Computed values

According to r2SCAN, CaYFe2Ni2Ge2Si2 in P-4m2, no. 115 has a magnetic moment of 0.00 Bohr magnetons per atom.
According to r2SCAN+U, Li2CrO3 in R3m, no. 160 has a magnetic moment of 0.00 Bohr magnetons per atom.
According to r2SCAN+D4, AsOF3 in Imm2 has a density of 3.37 g/cm³ and a decomposition energy ΔEd (compound minus competing phases) of 240 meV per atom.
At the r2SCAN+U level, LaCoO3 (lanthanum cobaltite) in R3m, no. 160 (remark: the magnetic order is undecided) shows a magnetic moment of 0.40 Bohr magnetons per atom. In the lab, LaCoO3 (phase not stated) shows a saturation moment per atom of 0.14 μB (film, 10 K, epitaxially strained on LSAT(111)).
According to PBE, CsFeZnP2 in P21/c, no. 14 has a magnetic moment of 0.00 Bohr magnetons per atom.
At the r2SCAN+U level, KFePdF6 in F-43m shows a heat of formation of -2.31 eV atom⁻¹.
At the r2SCAN level, RbK2PdF5 in P4/mbm, no. 127 shows an average volume per atom of 17.7 Å³ per atom.
According to r2SCAN, Lu5Re2O12 in C2/m, no. 12 has an average volume per atom of 12.5 Å³ per atom.
According to r2SCAN, Tl2CdGeTe4 in I-42m, no. 121 has a density of 6.96 g/cm³, a decomposition energy ΔEd (compound minus competing phases) of -6 meV per atom and a cohesive energy per atom of 2.62 eV atom⁻¹.
At the PBE level, Pb2YSbO6 in C2/c, no. 15 shows an average volume per atom of 14.9 Å³ per atom. Measurements on Pb2YSbO6 (C2/c) find a volume of 14.33 Å³/atom (300 K, diffraction).
At the r2SCAN level, Mn5N3 in I4/mmm, no. 139 shows a density of 6.07 g/cm³, a decomposition energy ΔEd (compound minus competing phases) of 7 meV per atom, a cohesive energy per atom of 4.36 eV atom⁻¹ and a DOS at EF of 0.33 per eV per atom.
At the r2SCAN+rVV10 level, BaNiS2 in P4/nmm, no. 129 shows a heat of formation of -1.46 eV atom⁻¹.
At the HSE06 level, RhNbO4 in Cmmm, no. 65 shows a calculated Eg (direct) of 1.85 eV.
At the r2SCAN+rVV10 level, Rb2Pt2CrS4 in Fmmm, no. 69 shows a density of 5.54 g/cm³, a decomposition energy ΔEd (compound minus competing phases) of 60 meV per atom and a cohesive energy per atom of 4.26 eV atom⁻¹.
At the PBE level, Li4BO2I3 in C2, no. 5 shows a heat of formation of -1.65 eV atom⁻¹.
According to r2SCAN, Cu3Al4ZrO12 in Im-3 has a heat of formation of -2.39 eV atom⁻¹.
At the constrained RPA (on PBEsol's bands without spin) level, MgVO2 in R-3m, no. 166 shows an on-site Coulomb repulsion U in the frontier d bands from constrained RPA of 4.2 eV, an on-site exchange interaction J of the frontier d bands in the constrained random-phase approximation of 0.45 eV, a frontier d-band interaction-to-bandwidth ratio U/W (cRPA) of 1.41 and an ion-to-ion electron-transfer cost over the orbitals' spread due to hopping of 1.61.
According to r2SCAN, CaSi2CN2 in Cc has a heat of formation of -0.83 eV atom⁻¹.
According to r2SCAN+rVV10, FeTa4Te4 in Ibam, no. 72 has an average volume per atom of 26.2 Å³ per atom.
At the r2SCAN level, BaRh5Ge3 in Cmcm, no. 63 shows an average volume per atom of 17.9 Å³ per atom.
According to r2SCAN, LiO3 (lithium ozonide) in I41md, no. 109 has an average volume per atom of 19.9 Å³ per atom. Measurements on LiO3 (Imm2) find a volume of 9.78 Å³/atom (diffraction).
At the r2SCAN+rVV10 level, Cs2SrI4 in I4/mmm shows a magnetic moment of 0.00 Bohr magnetons per atom.
At the PBE level, CuCr2S4 (copper thiochromite) in Pbam, no. 55 shows an average volume per atom of 16.5 Å³ per atom. In the lab, CuCr2S4 (Fd-3m) shows a volume of 16.88 Å³/atom (diffraction).
At the r2SCAN+U level, MnSeO3 (manganese selenite) in C2/m, no. 12 shows a heat of formation of -1.42 eV atom⁻¹. Experimentally, MnSeO3 (amorphous) has a formation enthalpy of -165.9 kcal/mol (298 K, solution calorimetry).
According to HSE06, ordered ThI2.5Br0.5Cl in P1, no. 1 has a calculated band gap of 2.92 eV.
According to r2SCAN+U, Mn2(CO3)(SeO3) in R3, no. 146 has a largest local moment of 4.32 μ_B, a magnetisation μ0M of 0.00 T and a min(E_non-FM) − EFM of -16 meV per magnetic atom.
At the r2SCAN+U level, AlV(BO3)2 in R-3, no. 148 shows a bulk modulus of 216 GPa.
At the PBE level, Pb2SiS4 (lead thiosilicate) in P21, no. 4 shows a density of 4.96 g/cm³, a decomposition energy ΔEd (compound minus competing phases) of 20 meV per atom and a cohesive energy per atom of 3.85 eV atom⁻¹. As measured, Pb2SiS4 (monoclinic, P21/c) has a density of 5.44 g/cm³ (directly measured density).
At the PBE level, Ba(IO3)2 (barium iodate) in R3, no. 146 shows a heat of formation of -0.98 eV atom⁻¹. Measurements on Ba(IO3)2 (monoclinic, C2/c) find a formation enthalpy of -1048 kJ/mol, or -1.207 eV/atom.
At the r2SCAN level, GdScAl2 in P4/mmm, no. 123 shows a largest local moment of 7.29 μ_B, a magnetisation μ0M of 0.00 T, a magnitude of the spin polarization at the Fermi level of 0.0 % and a min(E_non-FM) − EFM of -5 meV per magnetic atom.
At the r2SCAN+rVV10 level, SrCu2S2 in P-3m1, no. 164 shows a magnetic moment of 0.00 Bohr magnetons per atom.
At the LDA, by a search for non-collinear orders level, Mn2Ge in P63/mmc, no. 194 shows a total magnetic moment allowing for noncollinear order of 2.70 μB per formula unit.